Computed values

Compound	Symmetry	System	measured	Method	Remark	Formation energy [eV/atom]
Zr3Nb3C4	C2	-	-	optPBE-vdW	-	-0.6
IrPtSn4	No. 123	-	-	DFT-LDA	doubtful: it includes the strain energy of another functional's geometry	-0.4
TaRuRhNi	No. 47	-	-	SCAN	doubtful: it includes the strain energy of another functional's geometry	-0.4
SnZn3Te4	No. 215	-	-	BLYP	-	-0.4
indium orthovanadate	No. 63	-	-	r2SCAN meta-GGA	-	-2.3
Ba4Tl3InSb4	No. 8	-	-	HSE06 hybrid DFT	doubtful: it includes the strain energy of another functional's geometry	-0.8
Ti2S	No. 194	-	-	RPA@r2SCAN	-	-1.1
In2Ga2As3P	No. 160	-	-	DFT (PBEsol)	-	-0.1
HfNb3CN2	No. 44	-	-	r2SCAN+SOC	-	-1.1
MgRhPtAl	No. 216	-	-	PET-OMat-S (machine-learned potential)	-	-0.9
Ba4PtPd	No. 12	-	-	optB88-vdW	-	-0.6
FePtMnNi5	No. 123	-	-	DFT (PBEsol)	-	-0.1
Ti3WAl4	No. 12	-	-	DFT (PBEsol)	-	-0.3
ordered Na2Se0.5S0.5	No. 123	superlattice with 1/1 periodicity	-	r2SCAN+D3(BJ)	doubtful: it includes the strain energy of another functional's geometry	-1.3
barium orthothiosilicate	No. 11	-	-	SevenNet-l3i5 (machine-learned potential)	-	-1.6
GaAl4P2As3	Imm2	-	-	r2SCAN meta-GGA	-	-0.6
NbSi	Pnma	-	-	r2SCAN meta-GGA	-	-0.6
VWP2	No. 164	-	-	r2SCAN meta-GGA	-	-0.7
BaWS4	No. 88	-	-	AM05	doubtful: it includes the strain energy of another functional's geometry	-0.9
lead dichloride	No. 225	-	PbCl2 (Pnma): formation enthalpy = -359 kJ/mol, or -1.24 eV/atom (standard enthalpy quoted from a thermochemical table)	PET-OMat-S (machine-learned potential)	-	-1.3
Hf3ScPd2Au6	No. 107	-	-	r2SCAN meta-GGA	-	-0.8
YMn2SiP	No. 107	-	-	MACE-MPA-0 (machine-learned potential)	-	-0.8
Y2SiAlC	No. 123	-	-	HSE06 hybrid DFT	-	-0.5
SrP	No. 187	-	-	HSE06 hybrid DFT	doubtful: it includes the strain energy of another functional's geometry	-1.1